At the r²SCAN+U and HSE06 level, Zn$_2$VO(PO$_4$)$_2$ [I4cm, #108] shows a highest polar longitudinal optical phonon frequency of 1292 cm^-1.
At the r²SCAN level, alpha-Bi2O3 [P21/c] shows a dν/dP of the highest-wavenumber mode of -1.5 cm-1/GPa, a Grüneisen constant of the highest-frequency vibration of -0.14, a minimum mode Grüneisen parameter for frequencies at or above 50 cm-1 of -0.61 and a bulk modulus of elasticity of 49 GPa. In the lab, it shows a bulk modulus of 85.4 GPa (alpha, monoclinic, powder, 300 K, high-pressure synchrotron XRD).
At the r²SCAN with spin–orbit coupling level, holes in Hg$_4$CdS$_5$ [P3m1, #156] (remark: The undoped crystal's own electrons and holes change the coefficient by 10 μV/K or more up to 10¹⁹ per cm³ at 300 K, up to 10²⁰ at 600 K and up to 10²⁰ at 900 K, and the second set's often at heavier doping and lower temperature too. Those values, of which some even have their sign reversed, hang on the gap, and on giving electrons and holes the same relaxation time. r2SCAN usually makes a gap too narrow. HSE06 gives these bands a gap of 0.64 eV) shows a Seebeck coefficient (1e+18 cm⁻³ doping, 600 K) of -104 μV/K, a Seebeck coefficient (1e+19 cm⁻³ doping, 600 K) of 19 μV/K, a Seebeck coefficient (1e+20 cm⁻³ doping, 600 K) of 207 μV/K and a Seebeck coefficient (1e+21 cm⁻³ doping, 600 K) of 94 μV/K.
At the r²SCAN with spin–orbit coupling level, holes in Heusler YPd$_2$Bi (remark: The undoped crystal's own electrons and holes change the coefficient by 10 μV/K or more up to 10²¹ per cm³ at 300 K, up to 10²¹ at 600 K and up to 10²¹ at 900 K, and the second set's often at heavier doping and lower temperature too. Those values hang on the overlap, and on giving electrons and holes the same relaxation time. HSE06 gives these bands no gap) shows a Seebeck coefficient (1e+18 cm⁻³ doping, 600 K) of 5 μV/K, a Seebeck coefficient (1e+19 cm⁻³ doping, 600 K) of 5 μV/K, a Seebeck coefficient (1e+20 cm⁻³ doping, 600 K) of 6 μV/K and a Seebeck coefficient (1e+21 cm⁻³ doping, 600 K) of 19 μV/K.